orthorhombic copper(II) metasilicate [Pmma], uniaxial strain ε = -1.5% along [010] | rev-vdW-DF2+U (remark: not the ground state) | maximum local spin moment 0.721 μB
tetragonal Ba$_4$H$_4$At$_3$I [I4mm] | optB88-vdW (remark: doubtful: the pseudopotential, basis or grid may have caused an error) | theoretical energy gap 2.99 eV
tetragonal Rh$_3$Si [P4/mmm] | HSE06 hybrid DFT (remark: doubtful; without LO-TO splitting) | maximum zone-center phonon frequency (no LO-TO splitting) 377 cm^-1
L12 Pt$_3$Cd | r2SCAN meta-GGA | lowest Γ-point phonon frequency excluding acoustic modes (imaginary reported as negative) 111.1 cm^-1
tetragonal K$_2$SeCl$_4$ [I4/mmm] | LAK (remark: doubtful) | directionally averaged hole effective mass (harmonic mean) 5.055 m_0
tetragonal NiGaAs [P4/nmm] | DFT (PBEsol) | near-Fermi-level density of states (DOS, window half-width ≈ 0.2 eV) 0.406 states/eV per atom | intraband plasma frequency ω$_p$ (isotropic average) 4.779 eV | ħω_p,ab 4.717 eV | Drude plasma energy ħω_p along the c axis 4.902 eV | orientation-averaged ρλ product 12.40 10⁻¹⁶ Ω m² | (ρλ)_ab 13.09 10⁻¹⁶ Ω m²
LiRhSSe [R3m] | DFT (PBEsol) | theoretical energy gap 0.56 eV
trigonal GaAl$_5$SbAs$_5$ [P3m1], (0001) in-plane biaxial strain of -1.5% | TPSSh | mean atomic volume 23.5 Å³ per atom
6H-SiC [P63mc], +1.6% biaxial strain in the (0001) plane | r2SCAN meta-GGA (remark: without LO-TO splitting) | maximum zone-center phonon frequency (no LO-TO splitting) 939 cm^-1; vs observed: unstrained SiC (3C (zinc blende), F-43m): highest zone-centre phonon = 797.5 cm⁻¹ (292 K, FTIR reflectance)
trigonal TlGa$_3$Al$_2$P$_6$ [P3m1] | DFT (PBEsol) | bulk elastic modulus 79 GPa
LaK2RbBr6 [No. 146], +1% biaxial (0001) strain at constant perpendicular cell length | N12-SX | theoretical energy gap 5.80 eV
tetragonal AgHg$_2$GaS$_4$ [I$\bar{4}$2m], (001) in-plane biaxial strain of -1% | DFT (PBEsol) | mean atomic volume 23.0 Å³ per atom